Simulation summary

When PbGe7 (space group P3m1, No. 156) is calculated with PBEsol, the density of states within about 0.2 eV of the Fermi level is 0.128 states/eV per atom.

When OsCoSb4 (space group P2/m) (+2% biaxial strain in the (001) plane) is calculated with LDA, the longest distance from Sb to its first shell of neighbours is 2.938 Å and the strain normal to the (001) plane is -0.849 %.

When PbHgSSe (space group R3m, No. 160) is calculated with PET-OMat-S (machine-learned potential), the volume is 33.1 Å³/atom.

We ran GFN1-xTB (tight binding) on a sheet of ZrS2 (-2% biaxial strain in its plane) (remark: without LO-TO splitting) and found that its highest zone-center phonon is 301 cm-1.

We ran PBEsol on YZn2 (space group Fd-3m, No. 227) (constrained to the HfZn2 lattice) and found that its Poisson's ratio (Hill average) is 0.299, its longitudinal speed of sound in a polycrystal is 5.455 km/s, its transverse speed of sound in a polycrystal is 2.922 km/s and its elastic Debye temperature is 387.5 K.

When ordered Si0.5Sn0.5 (space group Imm2, No. 44) (+2.4% isotropic strain within the (001) plane) is calculated with PW91, the volume is 29.1 Å³/atom.

When YPtBi (space group F-43m, No. 216) (-3% isotropic strain within the (111) plane) is calculated with LDA, the energy relative to the unstrained cell is 26.92 meV/atom and the mean in-plane stress, positive in tension is -6.203 GPa.

When HfSn3O8 (space group Pmmm, No. 47) (+4.5% biaxial strain in (010), no Poisson relaxation) is calculated with PBE, the energy relative to the unstrained cell is 70.01 meV/atom and the mean in-plane stress, positive in tension is 17.22 GPa.

We ran r²SCAN on hcp Au (space group P63/mmc) (started as hcp) and found that its density of states within about 0.2 eV of the Fermi level is 0.277 states/eV per atom and its mean Fermi velocity is 13.99 10⁵ m/s.

We ran PET-OMat-S (machine-learned potential) on MnCo7 (space group P4/mmm, No. 123) and found that its bulk modulus is 119 GPa.

We ran rev-vdW-DF2 on 2H-WTe2 (space group P63/mmc, No. 194) and found that its lowest optical phonon at the zone centre (negative if imaginary) is 22.83 cm⁻¹.

We ran PET-OMat-S (machine-learned potential) on rock-salt CdTe (space group Fm-3m) (-2.25% uniaxial strain along [110]) and found that its volume is 28.6 Å³/atom. When unstrained CdTe (F-43m) is measured, the volume is 34.01 Å³/atom (diffraction).